Compound, Space group, System, Method, Remark, Result, experiment
La2Rh6BC, Fm-3m, on the lattice of Sm2Rh6BC, HISS, -, density of states within about 0.2 eV of the Fermi energy 0.250 states/eV per atom, -
wurtzite BP, P63mc, +2% uniaxial strain along [11-20], GFN1-xTB (tight binding), -, average volume per atom 12.2 A^3/atom, unstrained BP (F-43m): volume = 11.68 Å³/atom (diffraction)
NaCdPO4, I-4, "+3% biaxial strain in the (100) plane, other dimensions held", HSE06 hybrid DFT, -, calculated energy gap 4.72 eV, -
PdGaSn, F4̄3m, -, PET-OMAD-S (machine-learned potential), -, incompressibility 93 GPa, -
AgGaP₂Se₄S₂, C2, -, HSE06+D3(BJ), -, average volume per atom 21.5 A^3/atom, -
monoclinic Y2O3, C2/m, +1.12% shear strain between [100] and [010], DD-RSH-CAM, -, calculated minimum direct energy gap 7.276 eV, "unstrained Y2O3 (cubic, Ia-3): band gap = 5.6 eV"
ZrTiMoCu, F4̄3m, -, r2SCAN meta-GGA, -, heat of formation -0.06 eV/atom, -
wolframite nickel tungstate, -, -2% biaxial strain in the (001) plane, HSE06 hybrid DFT, not the ground state, longest center-to-vertex distance in the W coordination polyhedron 2.091 Å; (001) out-of-plane strain 1.542 %, -